We ran MS0 on Zr incorporated on the Sr sublattice in rhombohedral Al9 Sr1 Y2 (R-3m) (1 in 4) and found that its density of states within about 0.4 eV of the Fermi energy is 0.432 states/eV per atom.
We ran WC on a (110) slab of cubic Cl6 Cs2 Mn1 (Fm-3m) (3.6 Å film) (remark: doubtful: it includes the strain energy of another functional's geometry) and found that its surface formation energy is 0.16 J m-2.
We ran evGW@r2SCAN on a neutral missing Te atom in cubic Ca4 Se1 Te3 (Pm-3m) (32-atom cell) and found that its calculated energy of the lowest unoccupied state relative to the highest occupied state is 1.890 eV.
We ran HSE06 on Si substituting for C (site 2 of 4) in Hf5Ti2C7 (C2/m) (1 in 21) and found that its substitution energy E_sub is 3.47 eV.
We ran rVV10 on Sn3Ge3Cl16 (P1) and found that its volume is 26.0 Å³ per atom.
When cubic Co11 Pb5 (Pm-3m) is calculated with LDA, the B0 is 149 GPa.
We ran r2SCAN on tetragonal Ag9 Cu1 (P4/mmm) and found that its volume is 16.7 Å³ per atom.
When ScMo5 (Cmmm) is calculated with MACE-MPA-0 (machine-learned potential), the B0 is 253 GPa.
We ran HSE06 on a neutral missing O atom (5-fold site) in cubic Ba4 Li1 O12 Ta3 (Im-3m) (40-atom cell) and found that its calculated widest gap in the density of states around EF is 2.998 eV, its calculated energy of the lowest unoccupied state relative to the highest occupied state is 0.000 eV and its highest spin magnetic moment among all atomic sites is 0.204 μB.
We ran HSE06+D3 on a sheet of monoclinic Pt1 S1 Se1 (C2/m) (2 layers) (remark: doubtful: the k-mesh, or the interpolation on it, may be too coarse) and found that its cleavage energy Ecl is 0.37 J m-2.
We ran MACE-MPA-0 (machine-learned potential) on rhombohedral Se6 V1 Zr2 (R-3) (remark: doubtful: it includes the strain energy of another functional's geometry) and found that its formation enthalpy is -1.05 eV/atom.
We ran HSE06 on hexagonal Co2 Ni1 Pd1 (P-6m2) and found that its net magnetization is 1.28 μ_B/atom.
We ran r2SCAN on tetragonal Al2 Cu1 Zr1 (P4/mmm) and found that its density of states within about 0.4 eV of the Fermi energy is 0.380 states/eV per atom.
When a neutral missing Ti atom in tetragonal Sn1 Ti1 Zr2 (P4/mmm) (32-atom cell, from the pure elements) is calculated with r2SCAN+SOC, the formation enthalpy is 1.25 eV.
We ran BEEF-vdW on trigonal C6 Nb1 Ta5 (P-3m1) and found that its density of states within about 0.4 eV of the Fermi energy is 0.308 states/eV per atom.
When monoclinic Hg2 Mg3 S1 Te4 (Cm) is calculated with HSE06, the cell parameter a is 7.772 angstrom, the length of lattice vector b is 4.510 angstrom, the c lattice constant is 18.52 angstrom, the density is 5.251 g/cm³, the nearest-neighbor distance averaged over all atoms is 2.724 angstrom and the mean S–neighbor distance (4 nearest neighbors) is 2.627 angstrom.
We ran r2SCAN on the (110) surface of MnPd4Al5 (P4/mmm) (8.5 Å film) and found that its workfunction is 4.77 eV.
When Sc incorporated on the Al sublattice in trigonal Al1 Co2 Si2 (P-3m1) (1 in 9) is calculated with SCAN+rVV10, the density of states within about 0.4 eV of the Fermi energy is 0.334 states/eV per atom.
We ran HSE06+D3 on monoclinic Bi1 S2 Sb3 Se2 Te2 (Pm) (remark: doubtful: the cell and its end members may not have kept one structure) and found that its Sb2SSeTe–Bi2SSeTe mixing energy (P21/m endmembers as reference) is 12.54 meV per atom.
When a sheet of Al2 S3 is calculated with HISS, the ionization energy is 8.04 eV.
We ran r2SCAN on Ba3InO (Pm-3m) and found that its formation enthalpy is -1.40 eV/atom.
We ran r2SCAN on trigonal Co2 Cu2 In3 Sb3 (P3m1) and found that its density of states within about 0.2 eV of the Fermi energy is 0.429 states/eV per atom.
When a neutral interstitial N atom in hexagonal Ir1 Li2 Si3 (P63/mmc) (36-atom cell) is calculated with HSE06, the density of states within about 0.4 eV of the Fermi energy is 0.207 states/eV per atom.
When the (010) surface of Cd2SnO4 (Pbam) (9.9 Å film) is calculated with HSE06, the calculated electronic band gap is 2.13 eV.
When a (100) slab of tetragonal Au4 Cu4 In1 (I4/m) (12.1 Å film) is calculated with r2SCAN (remark: doubtful), the density of states within about 0.2 eV of the Fermi energy is 0.376 states/eV per atom.
We ran rVV10 on Nb incorporated on the Hf sublattice in rhombohedral Hf2 P1 Se2 (R-3m) (1 in 14) and found that its substitution energy E_sub is 1.11 eV.
When Pt incorporated on the Pd sublattice (next to 4 Ag and 8 Pd) in tetragonal Ag1 Au1 Pd6 (P4/mmm) (1 in 24) is calculated with PBEsol, the density of states within about 0.4 eV of the Fermi energy is 1.158 states/eV per atom.
We ran r2SCAN+D3(BJ) on a neutral missing H atom in rhombohedral H1 Te2 V1 (R3m) (28-atom cell) and found that its calculated widest gap in the density of states around EF is 0.458 eV and its calculated energy of the lowest unoccupied state relative to the highest occupied state is 0.458 eV.
We ran HISS on tetragonal Ge7 Ir5 (I4mm) and found that its density of states within about 0.4 eV of the Fermi energy is 0.299 states/eV per atom.
When the (10-10) surface of CaC6 (R-3m) (6.2 Å film) is calculated with HSEsol (remark: doubtful: it includes the strain energy of another functional's geometry), the surface formation energy is 2.87 J m-2.
When the (010) surface of IrPTe (Pmn21) (9.8 Å film) is calculated with WC, the workfunction is 4.66 eV.
We ran GW (G0W0 from PBE) on orthorhombic Al1 Cu2 Ga1 O4 (Pmma) and found that its calculated widest gap in the density of states around EF is 2.614 eV and its calculated energy of the lowest unoccupied state relative to the highest occupied state is 2.614 eV. When CuAl0.5Ga0.5O2 (alloy, R-3m) is measured, the band gap is 2.84 eV (optical absorption).